According to PBEsol, fluorite-type CoSi2 in Fm-3m (-1% isotropic strain within the (001) plane) has a volume of 12.4 Å³/atom. Experiment gives unstrained CoSi2 (Fm-3m) a volume of 12.87 Å³/atom (diffraction).

At the PET-MAD-S 1.6 (machine-learned potential) level, K3 O4 V1 in I-42m shows a volume of 20.1 Å³/atom. Measurements on it find a volume of 17.82 Å³/atom (diffraction).

At the PBE+D3(BJ) level, Ga7 In1 S1 Se7 in P3m1 (ε_[11-20] = +2%, uniaxial) shows a hole mass (harmonic mean over directions) of 0.197 m_e, an energy relative to the unstrained cell of 2.358 meV/atom and a uniaxial stress, positive in tension of 1.536 GPa.

At the PBEsol level, Ba1 O6 Sr1 Zr2 in Amm2 (+3% isotropic strain within the (001) plane) shows a lattice constant a of 8.567 Å, a lattice constant b of 6.060 Å, a lattice constant c of 5.769 Å, a density of 5.582 g/cm³, a mean distance to the nearest neighbour of 2.239 Å and a shortest distance from Zr to its first shell of neighbours of 2.080 Å.

According to PBE, Ge3Si7 in Cm (-1.2% uniaxial strain along [100]) has a volume of 21.3 Å³/atom.

According to r2SCAN, Au5Sn in R32 (-1.5% biaxial strain in the (0001) plane) (remark: doubtful: the k-mesh, or the interpolation on it, may be too coarse) has a lattice constant a of 5.041 Å, a lattice constant c of 14.90 Å, a density of 16.77 g/cm³, a mean distance to the nearest neighbour of 2.899 Å, a shortest distance from Sn to its first shell of neighbours of 2.911 Å and a longest distance from Sn to its first shell of neighbours of 3.002 Å. When unstrained Au5Sn (ζ', hcp, R32) is measured, the density is 17.08 g/cm³. When unstrained Au5Sn (R32) is measured, a = 5.092, c = 14.333 Å (diffraction).

At the MS2 level, Ge1 O3 Ti1 in Amm2 shows a hole mass (harmonic mean over directions) of 0.752 m_e.

According to PBEsol, ScIn3O6 in Cm has a static dielectric constant of 18.2.

According to MACE-MPA-0 (machine-learned potential), Cu1 H4 Pb1 in P4/mmm (remark: doubtful: it relaxed to a cell whose proportions differ from the given one's by over 8%) has a lowest optical phonon at the zone centre (negative if imaginary) of -42.88 cm⁻¹.

According to LDA, Al10 Ta1 W1 in P312 (remark: doubtful: it includes the strain energy of another functional's geometry) has a formation energy of -0.17 eV/atom.

According to PBEsol, O1 Zn1 (ε_[11-20] = -2%, uniaxial) has a theoretical band gap of 0.60 eV. Experiment gives unstrained O1 Zn1 (hexagonal, P63mc) a band gap of 3.3 eV.

At the PBEsol level, In3AlO6 in R3 (-0.8% biaxial strain in the (0001) plane) (remark: doubtful) shows a hole mass (harmonic mean over directions) of 2.675 m_e.

According to HSE06+D3(BJ), O6 Sn1 Sr2 Ti1 in Fm-3m has a theoretical smallest direct gap of 4.900 eV.

At the PBE level, H1 P1 Sr2 in P4/mmm shows a volume of 25.2 Å³/atom.

According to GFN1-xTB (tight binding), TiO2-B (remark: doubtful) has a mean electron effective mass of 2.45 m_e. Experiment gives TiO2 (anatase, I41/amd) an electron mass of 1 m_e (approximate).

According to PW91, VTi2GeSi5 in I4mm has a theoretical band gap of 0.00 eV.